With PET-OMAD-S (machine-learned potential), we obtain for In2Ga5 (R-3m, #166) a mean atomic volume of 20.8 Å^3/atom.

With MACE-MPA-0 (machine-learned potential), we obtain for La2Pt8NiPd (P-6m2, #187) a mean atomic volume of 18.7 Å^3/atom.

Calculations on Zn2Sb2O7 (C2/m, #12) (uniaxial strain ε = +2.4% along [001]) with PET-OMat-S (machine-learned potential) yield a mean atomic volume of 15.2 Å^3/atom.

Calculations on B2 LuZn (-1.6% isotropic strain within the (001) plane) with CHGNet 0.3.0 (machine-learned potential) yield a mean atomic volume of 21.3 Å^3/atom. As measured, unstrained LuZn (Pm-3m) has a volume of 21.27 Å³/atom (diffraction).

Calculations on Lu2SSe2 (Immm, #71) with r²SCAN yield a mean atomic volume of 26.0 Å^3/atom.

Calculations on Y2AsSb (P3m1, #156) with SOGGA yield a mean atomic volume of 26.3 Å^3/atom.

Calculations on In2SnTe (Pmn21, #31) with PET-OMAD-S (machine-learned potential) yield a mean atomic volume of 35.7 Å^3/atom.

With r²SCAN, we obtain for Y3Co2Zn (P4/mmm, #123) a mean atomic volume of 20.7 Å^3/atom.

With PET-OMat-S (machine-learned potential), we obtain for As4GeS8 (F-43m, #216) (at a pressure of 3 GPa) a mean atomic volume of 21.9 Å^3/atom.

Calculations on RhNi7 (Fm-3m, #225) (-1.6% isotropic strain within the (001) plane) with PBEsol yield a mean atomic volume of 10.7 Å^3/atom.

Calculations on Pd6NiBi (P4/mmm, #123) (uniaxial strain ε = -1% along [001]) with LDA yield a mean atomic volume of 14.8 Å^3/atom.

With r²SCAN, we obtain for La3Pt3Bi4 (I-43d, #220) (-1% isotropic strain within the (001) plane) a mean atomic volume of 26.5 Å^3/atom.

Calculations on BeHgZn2Se4 (R3m, #160) with r²SCAN yield a mean atomic volume of 22.9 Å^3/atom.

With r²SCAN, we obtain for RuCoAg2Al6 (P3m1) a mean atomic volume of 15.8 Å^3/atom.

With PET-OMat-S (machine-learned potential), we obtain for CoNiIn12 (I4/mmm, #139) (+0.75% isotropic strain within the (110) plane) a mean atomic volume of 24.3 Å^3/atom.

With r²SCAN, we obtain for MnNiSi (P63/mmc, #194) (remark: doubtful) a mean atomic volume of 12.0 Å^3/atom.

With r2SCAN+rVV10, we obtain for TaW3Ni2 (Cmmm) a mean atomic volume of 14.3 Å^3/atom.

Calculations on GaAl6BN8 (P3m1, #156) with PET-OMat-S (machine-learned potential) yield a mean atomic volume of 10.2 Å^3/atom.

Calculations on IrCoRhAl4 (Amm2, #38) (-2% isotropic strain within the (001) plane) with PET-OMat-S (machine-learned potential) yield a mean atomic volume of 14.0 Å^3/atom.

With r2SCAN+rVV10+SOC, we obtain for AgZnIn2 (R-3m, #166) (+2.4% isotropic strain within the (0001) plane) a mean atomic volume of 20.7 Å^3/atom.

Calculations on chalcopyrite MgGeP2 (at a pressure of 4.5 GPa) with MS2 yield a mean atomic volume of 20.9 Å^3/atom.

With AM05, we obtain for MgPb3S3Se (R3m, #160) (+4.5% isotropic strain within the (0001) plane) a mean atomic volume of 25.5 Å^3/atom.

Calculations on Co4PdPt3 (Cm, #8) with PBEsol yield a mean atomic volume of 12.9 Å^3/atom.

Calculations on TiNb4 (C2/m) (-0.8% uniaxial strain along [100]) with PBEsol yield a mean atomic volume of 17.3 Å^3/atom.